Calculated properties

Calculations on Hf3S3Se2Te (No. 156) with vdW-DF3-opt2 yield a cell volume per atom of 24.0 Å³/atom.
With r2SCAN+D3(BJ)+SOC, we obtain for InScAl3N5 (No. 160) ([0001] axis strained uniaxially by +2.4%) a cell volume per atom of 12.3 Å³/atom.
Calculations on Ti3Cu2 (No. 139) (pressure: 8 GPa) with DFT (PBEsol) yield a cell volume per atom of 13.6 Å³/atom.
Calculations on high-pressure clinoenstatite (magnesium metasilicate) (pressure: 4 GPa) with PET-MAD-S 1.6 (machine-learned potential) yield a cell volume per atom of 9.8 Å³/atom. In experiments on MgSiO3 (Pbca) at ambient pressure, the volume is 10.41 Å³/atom (diffraction).
With PET-MAD-S 1.6 (machine-learned potential), we obtain for cubic perovskite BaMoO3 (No. 221) (under biaxial strain of +1.2% in the (001) plane) a cell volume per atom of 13.4 Å³/atom.
With HSE06 hybrid DFT, we obtain for HfAuAl (No. 38) a cell volume per atom of 18.1 Å³/atom.
With HSE06 hybrid DFT, we obtain for Rb2NaLiBr4 (No. 99) a cell volume per atom of 34.7 Å³/atom.
With DFT (PBEsol), we obtain for C40 chromium disilicide (No. 180) ([0001] axis strained uniaxially by -1.2%) a cell volume per atom of 11.5 Å³/atom. As measured, unstrained CrSi2 (P6422) has a volume of 12.02 Å³/atom (diffraction).
Calculations on LaYCN2O2 (P3m1) (at 20 GPa) with DFT (PBEsol) yield a cell volume per atom of 13.1 Å³/atom.
Calculations on Y2In2S (R-3m) with HSE06 hybrid DFT yield a cell volume per atom of 26.4 Å³/atom.
Calculations on Zr4CN (No. 65) (under biaxial strain of -2% in the (010) plane) with r2SCAN meta-GGA yield a cell volume per atom of 16.2 Å³/atom.
With DFT (PBEsol), we obtain for Hf2TiMnAl3 (No. 183) a cell volume per atom of 16.3 Å³/atom.
Calculations on vanadium aluminium carbide MAX phase ([11-20] axis strained uniaxially by -2%) with PET-MAD-S 1.6 (machine-learned potential) yield a cell volume per atom of 11.7 Å³/atom.
With PBEsol+D3(BJ), we obtain for Au2ZnSnS4 (No. 121) a cell volume per atom of 21.7 Å³/atom.
Calculations on Rb5AuI4 (I4/mmm) (+1% biaxial strain in the (001) plane) with AM05 yield a cell volume per atom of 51.3 Å³/atom.
Calculations on B4Al2N3P3 (C222) with r2SCAN meta-GGA yield a cell volume per atom of 10.5 Å³/atom.